crystal; symmetry; functional; cell volume per atom [Å^3/atom]; lab value
orthorhombic platinum monogermanide; -; r²SCAN; 16.4; volume 16.14 Å³/atom (diffraction)
ScSbO₄; I4₁md; HSE06; 11.8; -
Ag2SnBr6; P-31m; r2SCAN+rVV10; 29.2; -
TiCs₂Ge₃O₉; R32; r2SCAN+rVV10; 17.2; TiCs2Ge3O9 (P63/m): volume 15.46 Å³/atom (diffraction)
LiScIrAl; F-43m; r²SCAN; 15.4; -
CsP₂; Cmcm; r2SCAN+rVV10; 34.9; -
Hg₂Li₂GePo₅; C2; HSE06; 35.0; -
PtZr; Cmcm; r²SCAN; 19.1; PtZr (Pm-3m): volume 18.13 Å³/atom (diffraction)
Ti2Ta5In; P4/mmm; PBEsol; 17.7; -
Zr₅Li₂S₈; C2/m; r²SCAN; 18.8; -
NaHgPO4; Cmcm; r²SCAN; 12.7; -
indium oxychloride (InOCl); Pmmn; rev-vdW-DF2; 19.8; -
BAsF₆; R-3; r²SCAN; 10.3; -
indium selenide chloride (InSeCl); Cm; HSE06+D3; 25.4; -
Pd2AlSi; Fm-3m; PBEsol; 13.9; -
scrutinyite (lead dioxide); -; HSE06; 13.5; volume 13.49 Å³/atom (diffraction)
C15 Laves phase Ir₂Ce; -; r²SCAN; 18.2; -
HfNiGa; P-62m; r²SCAN; 15.2; -
rubidium hexatitanate (Rb₂Ti₆O₁₃); C2/m; HSE06; 12.9; -
BaCs₃SbTe; P3m1; r²SCAN; 47.9; -
CrTlF₄; P4/mmm; r²SCAN; 15.5; -
palladium diarsenide (PdAs₂); Pnnm; r²SCAN; 18.8; PdAs2 (Pa-3): volume 17.87 Å³/atom (diffraction)
rock-salt YbS; Fm-3m; HSE06; 23.2; volume 22.87 Å³/atom (diffraction)
Ni₂CsTe₂; I4/mmm; r²SCAN; 27.1; -